Simulation summary

Ir₃TiO₈ [C2/m], +2.4% uniaxial strain along [010] / DFT (PBE) / computed energy gap: 0.00 eV
ordered Hf₀.₂₅Zr₀.₇₅O₂ [Amm2], +3% biaxial strain in the (001) plane / HSE06@PBE / computed energy gap: 5.55 eV
ReMoS₄ [C2/m], -2% uniaxial strain along [001] / PBE+D3(BJ) / computed energy gap: 0.00 eV
AlBN₂ [C2/m], at 4.5 GPa / HSE06@PBE / computed energy gap: 3.90 eV
MoSTe, atomically thin sheet / HSE06@PBE / computed energy gap: 1.61 eV
HfGeO₄ (hafnium germanate) [I4₁/a], at 10 GPa / PBE0@PBE / computed energy gap: 7.27 eV
SnSSe [P6₃mc] / DFT-LDA / computed energy gap: 0.46 eV [expt.: SnSSe (alloy, P-3m1): band gap = 1.59 eV (nanostructure, diffuse reflectance)]
Rb2Au2I5Cl [Cm] / HSE06@PBE / computed energy gap: 1.05 eV
KNbO₃ (potassium niobium oxide) [P4mm] / GW (G0W0@LDA) / computed energy gap: 2.89 eV
ordered Al₀.₂₅In₀.₅Ga₀.₂₅N [Cm], +2.25% shear strain between [010] and [100] / PBE0@PBE / computed energy gap: 2.30 eV
RbYOSe [Pmm2], on the lattice of RbYOS / DFT (PBEsol) / computed energy gap: 0.87 eV
ordered SnS₁.₂₅Se₀.₇₅ [Cm] / DFT (PBEsol) / computed energy gap: 0.49 eV [expt.: SnS1.25Se0.75 (alloy, P-3m1): optical gap = 1.71 eV (300 K, piezoreflectance)]